First-principles data

rVV10 predicts that C2H3P (Cmc2_1, #36) (at 1.5 GPa) has a volume per atom of 11.4 Å3/atom. rVV10 predicts that C20H20AsF6O4S12 (P-1) has a volume per atom of 11.8 Å3/atom. Experimentally, it has a volume of 12.47 Å³/atom (293 K, diffraction). r²SCAN predicts that SnCd4SeTe4 (I4/mmm) has a volume per atom of 27.9 Å3/atom. GFN1-xTB (tight binding) predicts that Zr3TaSe8 (C2/m, #12) (remark: doubtful: it relaxed to a cell whose proportions differ from the given one's by over 8%) has a volume per atom of 22.9 Å3/atom. HSE06+D3(BJ) predicts that W3ZrS6Te2 (Imm2, #44) (-1% uniaxial deformation along [001]) has a volume per atom of 19.2 Å3/atom. r²SCAN gives Mg2CuAl (P6_3/mmc, #194) a volume per atom of 17.3 Å3/atom. LDA gives Co5Al (P-62m, #189) (ε_biax = -1% in the (0001) plane) a volume per atom of 10.3 Å3/atom. PET-OMat-S (machine-learned potential) gives Gd2Ni8PbGe (Immm, #71) a volume per atom of 15.1 Å3/atom. GGA-PBEsol predicts that Ru3Ni2Co2 (R-3m, #166) has a volume per atom of 11.9 Å3/atom. PET-MAD-S 1.6 (machine-learned potential) gives SrAuSeF (P4/nmm, #129) a volume per atom of 20.2 Å3/atom. BEEF-vdW predicts that TiNi4In3 (I4/mmm, #139) has a volume per atom of 15.3 Å3/atom. GGA-PBEsol predicts that Mn2Co3Pt4Ni3 (P2/m, #10) (ε_biax = +1.5% in the (001) plane) has a volume per atom of 12.6 Å3/atom. GGA-PBEsol gives AuCd-type MoIr a volume per atom of 14.5 Å3/atom. When it is measured, the volume is 14.64 Å³/atom (diffraction). rVV10 predicts that C4N5S3 (P-1, #2) (-2% uniaxial deformation along [010]) has a volume per atom of 13.5 Å3/atom. Experiment gives unstrained C4N5S3 (P-1) a volume of 13.91 Å³/atom (293 K, diffraction). GGA-PBEsol gives PbMoF6 (R-3) a volume per atom of 18.7 Å3/atom. PET-OMAD-S (machine-learned potential) predicts that CsCuSe (P6_3/mmc, #194) has a volume per atom of 27.2 Å3/atom. rev-vdW-DF2 predicts that BiPOS2 (P4/nmm, #129) (at 3 GPa) has a volume per atom of 17.5 Å3/atom. r²SCAN predicts that Sr2Nb2O7 (Cmc21) has a volume per atom of 13.9 Å3/atom. When it is measured, the volume is 13.58 Å³/atom (diffraction). HISS predicts that Ni3AgSn2Sb (Cm, #8) (ε_biax = -1.5% in the (100) plane) has a volume per atom of 16.8 Å3/atom. GFN1-xTB (tight binding) predicts that In4GaAs4P (R3m, #160) has a volume per atom of 26.6 Å3/atom. GGA-PBEsol gives Ba3Al2In4 (C2/m, #12) a volume per atom of 31.0 Å3/atom. SG4 gives CuZnAlSe3 (Cm, #8) a volume per atom of 21.7 Å3/atom. GGA-PBEsol gives PdCo3SiGe3 (Cm, #8) (ε_biax = -0.8% in the (100) plane) a volume per atom of 13.2 Å3/atom. WC gives LaFeO3 (lanthanum ferrite) (R-3c, #167) (↑↑ spin arrangement) a volume per atom of 11.3 Å3/atom. When LaFeO3 (Pnma) is measured, the volume is 12.10 Å³/atom (50 K, diffraction).